{"compound": "hcp Al", "space_group": "P6_3/mmc, no. 194", "method": "HSE12s", "calculated bandgap energy [eV]": 0.0, "observed": "Al (Fm-3m): band gap = 0 eV (a metal, no gap)"}
{"compound": "WIrCoCu", "space_group": "F-43m, no. 216", "system": "external pressure of 6 GPa", "method": "SevenNet-l3i5 (machine-learned potential)", "average volume per atom [Å³/atom]": 13}
{"compound": "TiPtS2Se2", "space_group": "P-3m1, no. 164", "system": "-1.5% equibiaxial strain in (11-20)", "method": "r2SCAN+rVV10", "calculated bandgap energy [eV]": 0.0}
{"compound": "LiAlO2", "space_group": "P6_3/mmc, no. 194", "system": "external pressure of 4 GPa", "method": "r2SCAN", "average volume per atom [Å³/atom]": 9, "observed": "LiAlO2 (P41212) at ambient pressure: volume = 10.43 Å³/atom (345 K, diffraction)"}
{"compound": "C2H7N3S2", "space_group": "P-1", "system": "at 1 GPa", "method": "r2SCAN+rVV10", "average volume per atom [Å³/atom]": 9}
{"compound": "Zn2InSn2", "space_group": "I4/mmm, no. 139", "method": "r2SCAN", "near-Fermi-level density of states (DOS, window half-width ≈ 0.2 eV) [states/eV per atom]": 0.347}
{"compound": "Li3BiSe4", "space_group": "I-42m, no. 121", "method": "LDA", "enthalpy of formation [eV/atom]": -0.7}
{"compound": "SbS2", "space_group": "C2/m, no. 12", "system": "starting from the C2/m structure", "method": "r2SCAN+D4", "remark": "doubtful: it includes the strain energy of another functional's geometry", "enthalpy of formation [eV/atom]": -0.3}
{"compound": "CrV2MoN4", "space_group": "P-3m1", "system": "P-3m1 order with 9% unlike pairs", "method": "r2SCAN", "calculated density [g/cc]": 7.220, "mean NN distance [Å]": 2.057, "unit-cell parameter a [Å]": 2.754, "unit-cell parameter c [Å]": 21.42}
{"compound": "In4BP5", "space_group": "I-4m2, no. 119", "method": "r2SCAN", "calculated density [g/cc]": 4.604, "mean NN distance [Å]": 2.421, "unit-cell parameter a [Å]": 3.934, "unit-cell parameter c [Å]": 29.13, "mean In-site bond distance (CN = 4) [Å]": 2.516}
{"compound": "Hf6MnAs2", "space_group": "P-62m, no. 189", "method": "r2SCAN+rVV10", "remark": "doubtful", "magnetic moment [μB per atom]": 0.3}
{"compound": "CoPd", "space_group": "R-3m, no. 166", "system": "external pressure of 6 GPa", "method": "SevenNet-l3i5 (machine-learned potential)", "average volume per atom [Å³/atom]": 13}